Calculations on cubic PtGeS (P2<sub>1</sub>3) with r2SCAN yield a G-modulus of 87.2 GPa, a Young's modulus E of 218 GPa, a negative ratio of transverse to axial strain of 0.25, a density of 9.69 g cm⁻³, a bulk modulus of elasticity of 147 GPa and an A<sub>U</sub> of 0.26. With r2SCAN, we obtain for tetragonal FePd<sub>4</sub>Cu<sub>4</sub> (I4/mmm) a G-modulus of 59.5 GPa, a Young's modulus E of 160 GPa, a negative ratio of transverse to axial strain of 0.35, a density of 10.3 g cm⁻³, a bulk modulus of elasticity of 173 GPa and an A<sub>U</sub> of 1.2. With r2SCAN, we obtain for tetragonal Ni<sub>5</sub>SnSb (P4/mmm) a G-modulus of 53.3 GPa, a Young's modulus E of 144 GPa, a negative ratio of transverse to axial strain of 0.35, a density of 9.12 g cm⁻³, a bulk modulus of elasticity of 161 GPa and an A<sub>U</sub> of 0.90. Calculations on cubic SrCaMgIn (F-43m) with r2SCAN yield a G-modulus of 19.1 GPa, a Young's modulus E of 47.1 GPa, a negative ratio of transverse to axial strain of 0.23, a density of 3.49 g cm⁻³, a bulk modulus of elasticity of 29.3 GPa and an A<sub>U</sub> of 2.4. With r2SCAN, we obtain for tetragonal MgAg<sub>3</sub>Zn<sub>2</sub> (P4/mmm) a G-modulus of 31.0 GPa, a Young's modulus E of 83.6 GPa, a negative ratio of transverse to axial strain of 0.35, a density of 8.12 g cm⁻³, a bulk modulus of elasticity of 91.0 GPa and an A<sub>U</sub> of 4.6. As measured, Mg2TiO4 (alloy, Fd-3m) has a bulk modulus of 175 GPa (synchrotron XRD in diamond-anvil cell to 14.9 GPa). As measured, Mg2TiO4 (cubic, Fd-3m) has a density of 3520 kg/m³. With r2SCAN, we obtain for inverse spinel Mg2TiO4 (Imma) a G-modulus of 79.2 GPa, a Young's modulus E of 204 GPa, a negative ratio of transverse to axial strain of 0.29, a density of 3.56 g cm⁻³, a bulk modulus of elasticity of 160 GPa and an A<sub>U</sub> of 0.84. With r2SCAN, we obtain for orthorhombic Nb<sub>6</sub>SnSb (Amm2) a G-modulus of 47.4 GPa, a Young's modulus E of 130 GPa, a negative ratio of transverse to axial strain of 0.37, a density of 8.85 g cm⁻³, a bulk modulus of elasticity of 163 GPa and an A<sub>U</sub> of 2.6. Calculations on rhombohedral Ca<sub>2</sub>Ir<sub>3</sub>Si (R-3m) with r2SCAN yield a G-modulus of 65.7 GPa, a Young's modulus E of 173 GPa, a negative ratio of transverse to axial strain of 0.32, a density of 11 g cm⁻³, a bulk modulus of elasticity of 160 GPa and an A<sub>U</sub> of 0.42. With r2SCAN, we obtain for rhombohedral TiTa<sub>4</sub> (R-3m) a G-modulus of 50.4 GPa, a Young's modulus E of 138 GPa, a negative ratio of transverse to axial strain of 0.37, a density of 14.4 g cm⁻³, a bulk modulus of elasticity of 180 GPa and an A<sub>U</sub> of 0.24. Calculations on monoclinic C<sub>14</sub>H<sub>12</sub>S<sub>6</sub> (C2/c) with r²SCAN+rVV10 yield a G-modulus of 6.2 GPa, a Young's modulus E of 16.0 GPa, a negative ratio of transverse to axial strain of 0.29, a density of 1.64 g cm⁻³, a bulk modulus of elasticity of 11.6 GPa and an A<sub>U</sub> of 4.2. Calculations on orthorhombic BaPd<sub>3</sub>Si (Imma) with r2SCAN yield a G-modulus of 27.0 GPa, a Young's modulus E of 74.0 GPa, a negative ratio of transverse to axial strain of 0.37, a density of 7.68 g cm⁻³, a bulk modulus of elasticity of 94.3 GPa and an A<sub>U</sub> of 1.0. Calculations on tetragonal LaPd<sub>2</sub>Ga<sub>2</sub> (I4/mmm) with r2SCAN yield a G-modulus of 20.9 GPa, a Young's modulus E of 58.5 GPa, a negative ratio of transverse to axial strain of 0.40, a density of 8.27 g cm⁻³, a bulk modulus of elasticity of 99.3 GPa and an A<sub>U</sub> of 0.70.